Formula & Symmetry & Case & Theory & Mean atomic volume [Å³ per atom] & observed \\
\hline
TiSe & P63/mmc & - & LDA & 16.6 & volume 17.06 Å³/atom (diffraction) \\
cubic ScLaAgCu & F-43m & - & LDA & 20.9 & - \\
hexagonal Sr2Si3Al & P-6m2 & - & r2SCAN-L & 23.7 & - \\
WSCl4 & P-1 & - & r2SCAN+D3(BJ) & 25.9 & volume 26.27 Å³/atom (diffraction) \\
orthorhombic-II ZrO2 & - & - & PBEsol & 9.9 & ZrO2 (P21/c): volume 11.73 Å³/atom (298 K, diffraction) \\
ZnV2O6 & Amm2 & at 8 GPa & LDA & 12.9 & ZnV2O6 (C2) at ambient pressure: volume 11.07 Å³/atom (diffraction) \\
tetragonal In2GeTe & I-42d & - & PBEsol & 32.3 & - \\
tetragonal RuRhPt4Al6 & I4/mmm & - & HISS & 13.9 & - \\